DFT results

crystal, space group, system, measured, functional, result
B2 cesium chloride, -, "biaxial ε∥ = -1.5%, (111) plane", -, r²SCAN, E_strained − E_unstrained 2.086 meV per atom; average in-plane stress (tensile positive) -0.541 GPa
Pb5C3Ge2, P3m1, -, -, LDA, electronic DOS in a window of about ±0.2 eV centered on the Fermi energy 0.285 states/eV per atom
PbSnI6, R3, -1.6% uniaxial deformation along [11-20], -, r2SCAN+D3(BJ), average volume per atom 42.0 Å³ per atom
Ge2WO5, C2/m, -, -, PBE, hole effective mass mh* harmonically averaged over directions 2.803 m_e
SnSeTe, -, two-dimensional (2D) nanosheet, -, PBE, lowest zone-center optical phonon frequency (negative if imaginary) 24.51 cm⁻¹
TaMo2, I4/mmm, -, -, PBEsol, "electronic DOS in a window of about ±0.2 eV centered on the Fermi energy 0.423 states/eV per atom; average Fermi velocity 7.915 10⁵ m/s; direction-averaged Drude plasma frequency 7.167 eV; free-carrier plasma energy in the ab plane 7.374 eV; ħω_p,c 6.733 eV; bulk resistivity × MFP, directional mean 8.678 10⁻¹⁶ Ω m²"
gamma-gallium selenide, -, "biaxial ε∥ = +2.4%, (0001) plane", "unstrained GaSe (hexagonal, P63/mmc): electron mass 0.5 m_e (in the basal plane)", r²SCAN, average electron effective mass 0.12 m_e
MgSnO2, P3m1, -, -, PBEsol, electronic DOS in a window of about ±0.4 eV centered on the Fermi energy 0.116 states/eV per atom
ZrSeTe, -, "sheet, +1.5% biaxial strain in its plane", -, r²SCAN, E_strained − E_unstrained 3.378 meV per atom; average in-plane stress (tensile positive) 0.981 N/m
YIn2AlO6, R3, -, -, PBEsol, lowest zone-center optical phonon frequency (negative if imaginary) 137.3 cm⁻¹
TaSi4C5, P3m1, -, -, GFN1-xTB (tight binding), bulk modulus B0 184 GPa
Zr5Al2C3, R-3m, -, -, PBE, enthalpy of formation -0.77 eV per atom
Mn5NiSb5As4, P4/n, -, -, PBE, total magnetic moment per atom 0.94 μ_B/atom
ZnMnF5, C2/c, -, -, PBE+U, total magnetic moment per atom 0.00 μ_B/atom
NiAs-type MoN, P63/mmc, -, "MoN (P63mc): bulk modulus 360 GPa (polycrystal, ultrasonic velocities)", PBE, bulk modulus B0 337 GPa
Ga2PAs, Pmn21, "+2.4% uniaxial strain along [010], other dimensions held", -, GFN1-xTB (tight binding), "E_strained − E_unstrained 4.448 meV per atom; uniaxial stress (+ tensile, − compressive) 2.518 GPa"